DFT results

According to PBE, orthorhombic Ni2GeSi (No. 25) (under uniaxial strain of -1% in the [100] direction) has a mean atomic volume of 12.6 A^3/atom. In experiments on unstrained Na3Sb (P63/mmc), the volume is 29.48 Å³/atom (diffraction). At the r2SCAN level, hexagonal trisodium antimonide (No. 194) (+0.75% (0001) biaxial strain) shows a mean atomic volume of 29.5 A^3/atom. At the PET-OMat-S (machine-learned potential) level, NaLi2Sc3N3Cl3 (Cm) (+1.2% biaxial strain in the (010) plane) shows a mean atomic volume of 15.6 A^3/atom. According to PET-OMat-S (machine-learned potential), tetragonal SnZrBa2O6 (No. 123) (P4/mmm atomic arrangement with 67% mixed pairs) has a mean atomic volume of 14.9 A^3/atom. According to LDA, trigonal Al2LuScO6 (No. 164) has a mean atomic volume of 10.5 A^3/atom. According to GFN1-xTB (tight binding), monoclinic Al2Ga2SbAs3 (No. 8) has a mean atomic volume of 23.9 A^3/atom. Experimentally, unstrained MnTe (P63/mmc) has a volume of 26.62 Å³/atom (diffraction). According to RPBE, cubic MnTe (manganese monotelluride) (No. 225) (+1% (111) biaxial strain) (remark: not the ground state) has a mean atomic volume of 25.8 A^3/atom. In experiments on unstrained Ga7Te10 (R32), the volume is 31.10 Å³/atom (diffraction). At the PBE level, rhombohedral Ga7Te10 (No. 155) (+2% (0001) biaxial strain) shows a mean atomic volume of 34.5 A^3/atom. According to PBEsol, orthorhombic Al5Ni3Co2 (No. 65) has a mean atomic volume of 11.5 A^3/atom. At the PBE+D3(BJ) level, Al2SbAs (Pmn21) shows a mean atomic volume of 25.7 A^3/atom. When SnO2 (P42/mnm) is measured, the volume is 11.92 Å³/atom (diffraction). At the PET-OMAD-S (machine-learned potential) level, cubic SnO2 (tin(IV) oxide) (No. 227) shows a mean atomic volume of 28.7 A^3/atom. According to rVV10, Ge3S4Se2 (P-3m1) has a mean atomic volume of 21.5 A^3/atom. According to SevenNet-l3i5 (machine-learned potential), BaSrHf2O6 (Fm-3m) has a mean atomic volume of 14.5 A^3/atom. According to LDA, rhombohedral InBN2 (No. 155) (under 12 GPa pressure) has a mean atomic volume of 10.7 A^3/atom. According to PBE, hexagonal Mn2SeTe (No. 187) (+0.8% (0001) biaxial strain) has a mean atomic volume of 21.3 A^3/atom. At the MACE-MPA-0 (machine-learned potential) level, orthorhombic Cu7Ag2NiIn2 (No. 25) shows a mean atomic volume of 14.5 A^3/atom. At the rev-vdW-DF2 level, rhombohedral Hf2Si3C4Ge (No. 160) (+3% (0001) biaxial strain) shows a mean atomic volume of 14.3 A^3/atom. When NaAgO (I4/mmm) is measured, the volume is 17.43 Å³/atom (diffraction). According to r2SCAN, NaAgO (I4/mmm) has a mean atomic volume of 17.0 A^3/atom. According to PET-OMat-S (machine-learned potential), Zr4CN3 (R-3m) (-2.4% biaxial strain in the (0001) plane) has a mean atomic volume of 12.0 A^3/atom. Experimentally, unstrained HgCdO2 (C2/m) has a volume of 15.04 Å³/atom (diffraction). According to PBE, tetragonal HgCdO2 (No. 123) (+2.4% (001) biaxial strain) has a mean atomic volume of 14.5 A^3/atom. According to rVV10, monoclinic AlGa2BN4 (No. 8) (under 4.5 GPa pressure) has a mean atomic volume of 11.6 A^3/atom. At the PET-OMat-S (machine-learned potential) level, monoclinic GaEuO3 (No. 12) shows a mean atomic volume of 14.4 A^3/atom. At the PBE level, TiGeO4 (Cmmm) (+1% biaxial strain in the (100) plane) shows a mean atomic volume of 10.4 A^3/atom. Experiment gives Ag (Fm-3m) a volume of 16.87 Å³/atom (diffraction). At the MACE-MPA-0 (machine-learned potential) level, Ag (Fm-3m) shows a mean atomic volume of 18.0 A^3/atom.